Calculated properties

With DFT-LDA, we obtain for InTe in I4/mcm, No. 140 (+3% (001) biaxial strain) a total energy per atom referenced to zero strain of 7.830 meV atom⁻¹ and a mean in-plane stress σ∥ (positive = tensile) of 1.386 GPa.

With GGA-PBE, we obtain for BiSbO4 in Cmmm, No. 65 a lowest zone-center optical phonon frequency (negative if imaginary) of 79.74 cm-1.

Calculations on CrNb2Hf2N5 in R3m, No. 160 (-1.5% (0001) biaxial strain) with GGA-PBEsol yield a computed energy gap of 0.00 eV.

Calculations on 14H-SiC (-1.6% (0001) biaxial strain) with GGA-PBEsol yield an average volume per atom of 10.1 Å³ per atom. In the lab, unstrained SiC (P3m1) shows a volume of 10.35 Å³/atom (diffraction).

With GGA-PBE, we obtain for RuNbSr2O6 in P4/mbm, No. 127 (remark: doubtful: it includes the strain energy of another functional's geometry) a configurational energy (I4/m ordering taken as zero) of 27.16 meV atom⁻¹.

Calculations on V3IrO8 in C2/m, No. 12 with GGA-PBEsol yield a magnetization M of 0.13 Bohr magnetons per atom.

With MACE-MPA-0 (machine-learned potential), we obtain for Be2ZnCdO4 in Pm an average volume per atom of 10.2 Å³ per atom.

With DFT-LDA, we obtain for beta-MnNi a DOS at the Fermi level of 0.879 states/eV per atom, an average electron speed at the Fermi level of 3.354 10⁵ m/s, a spin polarization around the Fermi energy of -58.06 % and a max. atomic spin moment ms of 3.185 μ_B.

With GGA-PBE, we obtain for MgCd2ZnSe4 in I-4 a compression modulus of 48 GPa.

Calculations on SCl6 in Im-3m with r2SCAN+rVV10 yield a density of states within about 0.2 eV of the Fermi energy of 0.777 states/eV per atom.

With GGA-PBEsol, we obtain for Sn2CuAg5 in Pm, No. 6 (+0.5% strain applied along the [001] axis) a longest Ag bond length in the first coordination shell of 3.032 Å.

With rev-vdW-DF2, we obtain for TiWSeTe3 in P3m1, No. 156 (external pressure of 2 GPa) (remark: without LO-TO splitting) a maximum zone-center phonon frequency (no LO-TO splitting) of 311 cm-1.

Calculations on PtCo in Pm-3m, No. 221 with GGA-PBE yield a formation enthalpy of 0.09 eV atom⁻¹. When PtCo (P4/mmm) is measured, the formation enthalpy is -0.139 eV/atom (ordered).

Calculations on Cs3BrI2 in I4/mmm, No. 139 (-1.5% (001) biaxial strain) with SevenNet-l3i5 (machine-learned potential) yield an average volume per atom of 55.9 Å³ per atom.

With GGA-PBE, we obtain for HfTi in Cm a density of states within about 0.2 eV of the Fermi energy of 1.023 states/eV per atom.

With DFT-LDA, we obtain for Co2Fe2N in P4/mmm, No. 123 (+1.6% biaxial strain parallel to (001), zero out-of-plane strain) a density of states within about 0.2 eV of the Fermi energy of 1.050 states/eV per atom, a spin polarization around the Fermi energy of -30.60 % and a max. atomic spin moment ms of 2.281 μ_B.

Calculations on Ge2ZrHfO6 in Pmm2, No. 25 with r2SCANh yield a computed direct band gap of 2.837 eV.

With GGA-PBEsol, we obtain for Ti2CaSrO6 in P4mm, No. 99 (+3.6% (001) biaxial strain) an average volume per atom of 12.1 Å³ per atom.

With r2SCAN meta-GGA, we obtain for cubic perovskite TiMgO3 a lowest zone-center optical phonon frequency (negative if imaginary) of -257.3 cm-1.

With DFT-LDA, we obtain for WHf4Si5 in R-3m, No. 166 (remark: doubtful) a density of states within about 0.2 eV of the Fermi energy of 0.303 states/eV per atom.

Calculations on Ti3SeS2 in Cm, No. 8 with r2SCAN meta-GGA yield a computed energy gap of 0.00 eV.

With SCAN, we obtain for AlSc2N3 in Immm, No. 71 (remark: doubtful: it includes the strain energy of another functional's geometry) a formation enthalpy of -1.88 eV atom⁻¹.

With GGA-PBE, we obtain for Zr3HfC4 in C2/m, No. 12 (+1.5% (010) biaxial strain) a total energy per atom referenced to zero strain of 8.681 meV atom⁻¹ and a mean in-plane stress σ∥ (positive = tensile) of 7.114 GPa.

Calculations on IrLaSi3 in I4mm, No. 107 with GGA-PBE yield a density of states within about 0.2 eV of the Fermi energy of 0.331 states/eV per atom, an isotropically averaged Drude plasma energy of 3.876 eV, a basal-plane Drude plasma energy ħω_p of 3.892 eV, a c-axis unscreened plasma energy of 3.845 eV, a direction-averaged ρλ of 19.61 10⁻¹⁶ Ω m² and a basal-plane ρλ of 19.89 10⁻¹⁶ Ω m².

With PET-OMat-S (machine-learned potential), we obtain for ZnHg2Te3 in C2, No. 5 (-1% (100) biaxial strain) a total energy per atom referenced to zero strain of 0.523 meV atom⁻¹ and a mean in-plane stress σ∥ (positive = tensile) of -0.279 GPa.

With GGA-PBE, we obtain for AgLuSSe in I4_1md, No. 109 a formation enthalpy of -1.18 eV atom⁻¹.

With GGA-PBE, we obtain for cubic BaTiO3 in Pm-3m (-1.2% biaxial strain in the (001) plane) a total energy per atom referenced to zero strain of 3.945 meV atom⁻¹ and a mean in-plane stress σ∥ (positive = tensile) of -3.921 GPa.

Calculations on Zr3Hf in P6_3/mmc, No. 194 (-0.8% (0001) biaxial strain) with PET-OMAD-S (machine-learned potential) yield an average volume per atom of 22.1 Å³ per atom.

Calculations on NiTi2ZrSi4 in Pmm2, No. 25 with PET-OMat-S (machine-learned potential) yield an average volume per atom of 15.1 Å³ per atom.

With PET-OMat-S (machine-learned potential), we obtain for LaF3 in Pnma, No. 62 (+1% strain applied along the [100] axis) a lowest zone-center optical phonon frequency (negative if imaginary) of 73.33 cm-1.

With GGA-PBE, we obtain for OsMnSrO4 in I4mm, No. 107 a magnetization M of 0.70 Bohr magnetons per atom.

Calculations on NbCa3O4 in Pm-3m, No. 221 with GGA-PBEsol yield an average volume per atom of 12.4 Å³ per atom.